Computed values

Task: estimate the DFT-r2SCAN result for delta-AuSn.
Answer: E_f -0.15 eV/atom
When it is measured, the formation enthalpy is -30.5 kJ/mol (at 273 K, by metal solution calorimetry).

Q: What does r2SCAN+D3(BJ)-ATM+SOC give for Sc3B5N8 [No. 156] (remark: doubtful: it includes the strain energy of another functional's geometry)?
A: The E_f is -0.51 eV/atom.

Task: estimate the DFT-PBEsol result for Zr3SiO8 [P-43m].
Answer: E_f -3.38 eV/atom

Task: estimate the PBE+U result for BeEu3Pd8 [No. 194].
Answer: E_f -0.54 eV/atom

Q: What does DFT (LDA) give for MoCo [R-3m] (remark: not the ground state; doubtful: it includes the strain energy of another functional's geometry)?
A: The E_f is 0.27 eV/atom.

Task: estimate the r2SCAN+rVV10 result for WCrO6 [No. 11] (remark: doubtful: it includes the strain energy of another functional's geometry).
Answer: E_f -1.90 eV/atom

Q: What does DFT-PBE give for GaAlSbBi [No. 156]?
A: The E_f is -0.04 eV/atom.

Task: estimate the DFT-PBE result for Mg5ZnO6 [C2/m].
Answer: E_f -2.49 eV/atom

Q: What does DFT-r2SCAN give for InGa5P6 [P3m1]?
A: The E_f is -0.46 eV/atom.

Q: What does DFT-PBE give for PtNi3Cu2Al4 [P3m1]?
A: The E_f is -0.41 eV/atom.

Q: What does PBE+D3(BJ) give for Mo3ReS7Te [Cm]?
A: The E_f is -0.78 eV/atom.

Q: What does DFT-PBE give for rutile-type iridium(IV) oxide (remark: doubtful: it includes the strain energy of another functional's geometry)?
A: The E_f is -0.79 eV/atom.
Measurements on it find a formation enthalpy of -242 kJ/mol.